HSE run on NaLiTe [Pnma], (010) surface, 9.1 Å film finished: electron affinity = 2.21 eV
HSE run on MgNi5, slab model of the (010) surface, thickness of about 11 Å, with substitution of the outermost Ni by Pd finished: computed band gap Eg = 0.00 eV
PET-OMat-S (machine-learned potential) run on TaMo4N5 [Amm2, no. 38], neutral N vacancy (site 2 of 5), 50-atom supercell, elemental reference states finished: ΔEf = 0.33 eV
PET-OMat-S (machine-learned potential) run on V3S4 [C2/m, no. 12] (remark: not the ground state) finished: cell volume per atom = 15.5 Å³ per atom; vs observed: volume 15.62 Å³/atom (diffraction)